RbP<sub>3</sub> [I4/mcm] by GGA-PBEsol => volume 31.9 Å3/atom
Ca<sub>2</sub>BaP<sub>2</sub> [P-3m1], -1.5% strain applied along the [11-20] axis by r²SCAN => strain energy E<sub>s</sub> 1.214 meV atom⁻¹, applied uniaxial stress (σ > 0 for tension) -0.836 GPa
Fe6Pt4NiPd [I4/mmm] by r²SCAN => heat of formation -0.25 eV atom⁻¹
Si<sub>3</sub>C [P3m1], at 5 GPa by r²SCAN => volume change -3.943 %
cadmium diphosphide [Pna2<sub>1</sub>] by r²SCAN => lattice constant a 9.935 Å, unit-cell edge length b 5.432 Å, unit cell dimension c 5.201 Å, density 4.127 g/cc, average nearest-neighbor distance ⟨d<sub>NN</sub>⟩ 2.299 Å, shortest bond length from Cd to its first coordination sphere 2.553 Å [experimental value: a = 9.9, b = 5.408, c = 5.171 Å (diffraction, on the paper's own axes), density 4.19 g/cm³ (α, single crystal, directly measured density)]
MgCd3S4 [P-43m] by HSE06 (remark: doubtful: it includes the strain energy of another functional's geometry) => MgS–CdS mixing energy (F-43m endmembers as reference) 0.658 meV atom⁻¹
CoNb<sub>2</sub> [I4/mcm] by r2SCAN+rVV10 => density of electronic states g(E) within roughly 0.2 eV on either side of the Fermi level 0.850 states/eV per atom
Mg2SeTe [P3m1], -1.5% biaxial strain in the (0001) plane by LDA => calculated minimum direct energy gap 1.650 eV
TiPt2Se6 [P-3m1], at 4 GPa by optB86b-vdW => calculated band gap 0.00 eV
Ga<sub>2</sub>PtPdCa [I-4m2] by GGA-PBEsol => c<sub>33</sub> 156.2 GPa, c<sub>44</sub> 47.07 GPa, direction-averaged Drude plasma frequency 4.673 eV, intraband plasma energy for polarisation parallel to the basal plane 4.255 eV, c-axis unscreened plasma energy 5.413 eV, direction-averaged ρλ 14.08 10⁻¹⁶ Ω m²
La2ZnO2 [I4/mmm] by PET-OMat-S (machine-learned potential) (remark: without LO-TO splitting) => top zone-centre optical mode 380 1/cm
Ru2Si3 [P63/mmc] by AM05 => volume 14.5 Å3/atom [experimental value: Ru2Si3 (P-4c2): volume 13.47 Å³/atom (diffraction)]